First-principles data

According to PBE+D3(BJ), a freestanding sheet of 3R-molybdenum diselenide (thickness of 5 layers) has a cleaving energy of 0.58 J m⁻².
At the PBE0 level, a neutral native O interstitial in TiZrMg4O8 in #12 (28 atoms per supercell) shows a computed max. energy gap near E_F of 5.257 eV and a computed ε(lowest unoccupied) − ε(highest occupied) of 5.257 eV.
When Au (Fm-3m) is measured, the volume is 16.88 Å³/atom (293 K, diffraction). At the PW91 level, bcc gold shows an average volume per atom of 18.3 Å^3/atom.
At the PET-MAD-S 1.6 (machine-learned potential) level, ZnPdSc in #63 shows an average volume per atom of 17.1 Å^3/atom.
According to PBEsol, MnMo(0 1 0) in #65 (slab thickness = 16.9 Å) (remark: doubtful) has a total magnetic moment per atom of 0.64 Bohr magnetons per atom.
At the PBE level, Pb3EuTe4 in #221 shows a lattice constant a of 6.575 angstrom.
As measured, Li3Sb (hexagonal, P63/mmc) has an electron affinity of 2.9 eV (n-type photocathode). At the PBE level, hexagonal lithium antimonide(0001) in #194 (slab thickness = 4.2 Å) shows a CBM depth below vacuum of 1.81 eV.
According to LDA, ordered MgS0.5Te0.5 in #187 has a computed E_g of 0.90 eV.
At the MACE-MPA-0 (machine-learned potential) level, NbBiCs4Br4Cl8 in #12 shows an average volume per atom of 40.6 Å^3/atom.
At the r²SCAN+rVV10 level, a freestanding sheet of ordered Sb2Se1.5Te1.5 in #10 (thickness of 2 layers) shows a valence band maximum below the vacuum level of 5.06 eV.
At the PBE level, a substitutional As impurity at the Si site in A15 trivanadium silicide (25% As doping) (remark: doubtful) shows a N(E) within ~0.4 eV of E_F of 1.057 states/eV per atom.
According to PBEsol, PdSbSe(0 0 1) in #198 (slab thickness = 9.5 Å) has a N(E) within ~0.2 eV of E_F of 0.412 states/eV per atom.